DFT results

According to PBEsol, the MnAl<sub>4</sub> (110) surface in I4/m, No. 87 (13.2-Å-thick slab) has an electronic density of states near the Fermi level (within about 0.2 eV) of 0.503 states/eV per atom, a degree of spin polarisation around E<sub>F</sub> of -2.49 % and a highest spin moment of any atom of 1.989 μB.
According to PBEsol+DMFT, selenium replacing bromine in HfVBr<sub>6</sub> in P-31m, No. 162 (sublattice concentration 1/18) has a largest local d moment surviving at long times in the paramagnet of 2.950 μB and a maximum instantaneous local moment of a d shell of 3.078 μB.
At the PET-MAD-S 1.6 (machine-learned potential) level, Ag3Zn2F8 in C2/m shows a mean atomic volume of 14.4 Å^3/atom.
At the HISS level, the Pt<sub>2</sub>Pd<sub>7</sub> (11-20) surface in P-31m, No. 162 (4.8-Å-thick slab) shows a work function Φ of 5.44 eV.
At the PBEsol level, Bi substituting for Ag (site 1 of 2) in Ag3PS4 in Pmn21 (1 in 12) shows a calculated maximum gap around the Fermi energy of 1.122 eV and a calculated gap between the highest occupied and lowest unoccupied levels of 1.122 eV. Experiment gives undoped Ag3PS4 (Pmn21) a band gap of 2.43 eV (powder, diffuse reflectance).
According to LDA, the neutral helium interstitial in CuSeO<sub>4</sub> (copper(II) selenate) in C2/c, No. 15 (36 atoms per supercell) has a M<sub>tot</sub> per cell of 6 μB and a highest spin moment of any atom of 0.584 μB.
According to HSE06, a 2D sheet of FeCoTe₄ in P2/m, No. 10 (1-layer-thick film) has a calculated band gap E<sub>g</sub> of 0.00 eV.
According to HSE06, the neutral molybdenum vacancy in Chevrel-phase YMo<sub>6</sub>Se<sub>8</sub> (30 atoms per supercell) (remark: doubtful: the average over energy may be far from the value at the Fermi level itself, and can even change the other way) has an electronic density of states near the Fermi level (within about 0.4 eV) of 0.189 states/eV per atom.
At the vdW-DF2 level, LaPd<sub>4</sub>AlIn in I-4m2, No. 119 shows a formation energy of -0.73 eV per atom.
At the r²SCAN level, tungsten replacing copper in stannite CZGSe in I-42m, No. 121 (sublattice concentration 1/8) shows an a-axis length of 5.637 Å, a unit-cell parameter c of 11.30 Å, a mean dopant–neighbour distance over the 4 closest atoms of 2.404 Å and a relative change in volume per atom of 2.979 %.
At the mBEEF level, A15 V<sub>3</sub>Pd shows an electronic density of states near the Fermi level (within about 0.4 eV) of 1.260 states/eV per atom.
At the WC level, a sheet of PtTeCl<sub>2</sub> shows a calculated maximum gap around the Fermi energy of 1.492 eV and a calculated gap between the highest occupied and lowest unoccupied levels of 1.492 eV.
At the OFR2 level, Ti2Co2NiSi4 in P-3m1 shows a calculated band gap E<sub>g</sub> of 0.00 eV.
At the PBEsol level, the Pb<sub>2</sub>Cd<sub>2</sub>S<sub>3</sub>Te (010) surface in Cm, No. 8 (4.1-Å-thick slab) shows an E<sub>vac</sub> − E<sub>VBM</sub> of 5.28 eV.
At the r²SCAN level, the Fe<sub>2</sub>Ni<sub>5</sub> (110) surface in C2/c, No. 15 (8.0-Å-thick slab) shows a net magnetic moment μ of 1.40 μB/atom.
At the r²SCAN level, IrRh<sub>4</sub>Al<sub>5</sub> in P4/mmm, No. 123 shows an a-axis length of 2.979 Å and a unit-cell parameter c of 14.91 Å.
At the r2SCAN+rVV10 level, Sb substituting for Si in orthorhombic ZnSiN2 in Pna21 (1 in 8) shows an energy of substitution of 6.56 eV.
According to vdW-DF2, the MgZn<sub>2</sub>S<sub>2</sub>Se (010) surface in Imm2, No. 44 (11.8-Å-thick slab) has an E<sub>vac</sub> − E<sub>VBM</sub> of 6.20 eV.
According to HSE06, Li substituting for Mg (4-fold site) in Mg6YAg4 in P-6m2 (1 in 18) has an energy of substitution of 0.04 eV.
According to HSE06, the Sn<sub>2</sub>GeSi (010) surface in P2<sub>1</sub>/m, No. 11 (6.4 Å layer with hydrogen surface passivation) has an E<sub>vac</sub> − E<sub>VBM</sub> of 5.04 eV.
At the HSE06 level, Ti<sub>2</sub>ZrMoSe<sub>3</sub>S<sub>5</sub> in Cm, No. 8 shows an electronic density of states near the Fermi level (within about 0.4 eV) of 0.170 states/eV per atom, a degree of spin polarisation around E<sub>F</sub> of 78.52 % and a highest spin moment of any atom of 1.522 μB.
According to optB88-vdW, a sheet of Hf<sub>3</sub>PtS<sub>8</sub> in P2/m, No. 10 (1L) has an electron effective mass m* of 0.57 m₀.
According to HSE06, SrCa<sub>3</sub>Au<sub>2</sub>O<sub>4</sub>Cl<sub>2</sub> in Pm, No. 6 has a density ρ of 5.136 g/cc, a ⟨d<sub>NN</sub>⟩ of 2.263 Å, an a-axis length of 6.642 Å, a unit-cell parameter b of 3.828 Å, a unit-cell parameter c of 9.626 Å and a β angle of the conventional unit cell of 103.3 degrees.
At the r²SCAN level, F_{O} (6-fold site) in Ba₂EuTaO₆ in I4/m, No. 87 (substitution level 1/18) shows a degree of spin polarisation around E<sub>F</sub> of 100 % and a M<sub>tot</sub> per cell of 19 μB.
At the r²SCAN level, a (100) film of BaAg<sub>2</sub>Ge<sub>2</sub> (≈9-Å-thick layer) shows a work function Φ of 3.65 eV.
At the PBEsol level, a (100) film of YbRu2Si2 (about 8 Å thick, with Fe for the outermost Ru) shows a degree of spin polarisation around E<sub>F</sub> of -45.07 % and a highest spin moment of any atom of 1.940 μB.
At the MS2 level, RaI<sub>2</sub>Br<sub>2</sub> in P1, No. 1 (remark: doubtful: it includes the strain energy of another functional's geometry) shows a RaI<sub>4</sub>–RaBr<sub>4</sub> mixing energy (P-1 endmembers as reference) of -10.04 meV per atom.
According to MS-B86bl, mercury replacing indium in Y<sub>5</sub>InGa<sub>2</sub> in Fmmm, No. 69 (sublattice concentration 1/4) (remark: doubtful: it includes the strain energy of another functional's geometry) has an energy of substitution of 0.03 eV.
According to SevenNet-0 (machine-learned potential), Sc<sub>3</sub>IrRhCu in C2/m, No. 12 has a Hill shear modulus of 18.54 GPa, a VRH Young's modulus of 53.13 GPa, a highest zone-center phonon frequency of the computed cell of 197.9 1/cm, a Sc<sub>3</sub>Ir<sub>2</sub>Cu–Sc<sub>3</sub>Rh<sub>2</sub>Cu mixing energy (Cmmm endmembers as reference) of -6.550 meV per atom, a Poisson's ratio (Hill) of 0.433 and a longitudinal sound velocity v<sub>l</sub> (polycrystalline) of 4.442 km s⁻¹.
According to PBEsol+SOC, the BaIr<sub>2</sub>B<sub>2</sub> (101) surface in I4/mmm, No. 139 (3.7-Å-thick slab) has an electronic density of states near the Fermi level (within about 0.2 eV) of 0.524 states/eV per atom.
According to MEAM (force field), the CrNi<sub>5</sub> (10-10) surface in P-62m, No. 189 (7.4-Å-thick slab) has a surface energy γ of 1.94 J m-2.
At the HSE06 level, the RuPS (001) surface in P2<sub>1</sub>/c, No. 14 (5.4-Å-thick slab) shows an E<sub>vac</sub> − E<sub>VBM</sub> of 5.41 eV.